Computed values

HfZr2NbO8 [P-4m2, tetragonal], +1% uniaxial strain along [100]
functional: MACE-MPA-0 (machine-learned potential)
E(ε) − E(0): 0.608 meV/atom
uniaxial tensile stress (negative in compression): 1.694 GPa

AuMnSb [I-4m2, tetragonal]
functional: WC
density of states within about 0.4 eV of the Fermi energy: 0.228 states/eV per atom
highest spin magnetic moment among all atomic sites: 4.349 μ_B
observed: AuMnSb (F-43m): ordered moment = 4.2 μB (for Mn)

In3Al2Sb5 [Imm2, orthorhombic]
functional: DFT-PBEsol
crystallographic density D_x: 5.197 g/cc
average distance from each atom to its closest neighbor: 2.710 Å
lattice constant a: 4.504 Å
unit cell dimension b: 22.48 Å
cell length c: 6.357 Å
avg. NN distance at the Sb site (4 neighbors): 2.756 Å

InGaN2 [P3m1, trigonal]
functional: DFT (r2SCAN)
lowest optical-branch frequency at the BZ center (negative for an imaginary mode): 107.8 cm^-1

lanthanum lutetium oxide [P3m1, trigonal], +0.8% biaxial strain in the (0001) plane
functional: DFT-PBEsol
lattice constant a: 3.759 Å
cell length c: 5.801 Å
crystallographic density D_x: 8.465 g/cc
average distance from each atom to its closest neighbor: 2.257 Å
minimum first-shell coordination distance d_min of O: 2.107 Å
maximum distance from O to its first-shell neighbors: 3.072 Å

In2GaAlSb4 [R3m], +3% biaxial strain in the (0001) plane, other dimensions held
functional: PET-OMat-S (machine-learned potential)
E(ε) − E(0): 17.04 meV/atom
mean in-plane stress σ_∥ (positive = tensile): 2.570 GPa

Cd4SeTe3 [Cm]
functional: SevenNet-l3i5 (machine-learned potential)
cell volume per atom: 34.9 Å3/atom

1T-tin(IV) selenide, +2% biaxial strain in the (0001) plane
functional: DFT (LDA)
cell volume per atom: 24.9 Å3/atom
observed: unstrained SnSe2 (P-3m1): volume = 25.64 Å³/atom (diffraction)

cubic Laves phase YCo2 [Fd-3m, cubic]
functional: DFT-PBEsol
density of states within about 0.2 eV of the Fermi energy: 1.330 states/eV per atom
spin polarisation in the vicinity of the Fermi level: -42.60 %
highest spin magnetic moment among all atomic sites: 0.985 μ_B

FeCr2S2Se2 [C2/m, monoclinic], +0.8% biaxial strain in the (001) plane
functional: DFT-PBE
density of states within about 0.2 eV of the Fermi energy: 0.536 states/eV per atom
spin polarisation in the vicinity of the Fermi level: 84.84 %
highest spin magnetic moment among all atomic sites: 3.018 μ_B
E(ε) − E(0): 0.552 meV/atom
mean in-plane stress σ_∥ (positive = tensile): 0.952 GPa

InGa5N4As2 [Cm, monoclinic], +1.5% uniaxial strain along [010]
functional: MACE-MPA-0 (machine-learned potential)
cell volume per atom: 15.9 Å3/atom

WMo2N3 [P63/mmc, hexagonal], at 5 GPa
functional: MACE-MPA-0 (machine-learned potential)
cell volume per atom: 9.8 Å3/atom

AgAl [P-6m2, hexagonal], +1.6% biaxial strain in the (0001) plane
functional: DFT-PBEsol
remark: without LO-TO splitting
highest phonon wavenumber at q = 0 (without LO–TO splitting): 260 cm^-1

lutetium orthotantalate [Pmn21, orthorhombic]
functional: DFT (r2SCAN)
theoretical smallest valence-to-conduction band gap at the same k-point: 4.986 eV

TiSnSi2O8 [Pmmn, orthorhombic]
functional: LDA+U
remark: doubtful: it includes the strain energy of another functional's geometry
energy per atom referenced to the Immm atomic arrangement: -10.93 meV/atom

PtCoSi2 [Pmn21]
functional: PET-OMat-S (machine-learned potential)
B_0: 182 GPa

tetragonal TaRu
functional: revPBE
theoretical VBM–CBM gap: 0.00 eV

Fe2N [P-31m]
functional: DFT-PBEsol
magnetic moment per atom: 0.92 μB/atom
observed: Fe2N (ζ, Pbcn): saturation moment per atom = 0.033 μB

KCo2SbAs [I4mm], -0.75% uniaxial strain along [001]
functional: DFT-PBEsol
cell volume per atom: 20.4 Å3/atom

GaNbC2 [P63mc, hexagonal]
functional: DFT (r2SCAN)
cell volume per atom: 13.4 Å3/atom

beta-trisilicon tetranitride [P63/m, hexagonal], -0.75% uniaxial strain along [0001]
functional: DFT-PBEsol
hole effective mass (harmonic mean over directions): 1.030 m₀
E(ε) − E(0): 0.950 meV/atom
uniaxial tensile stress (negative in compression): -3.751 GPa

GaAsP2, two-dimensional structure, -0.75% uniaxial strain along a shortest lattice vector
functional: HSE06@PBE
theoretical VBM–CBM gap: 1.07 eV

NiCdGa4Bi4 [C222], at 4.5 GPa
functional: DFT (r2SCAN)
theoretical VBM–CBM gap: 0.00 eV

InGa3Se4 [P3m1, trigonal]
functional: PBE+D3(BJ)
shear modulus (VRH average): 17.54 GPa
polycrystalline Young's modulus (Hill): 44.06 GPa
elastic modulus C11: 83.26 GPa
elastic modulus C12: 23.54 GPa
elastic modulus C13: 10.68 GPa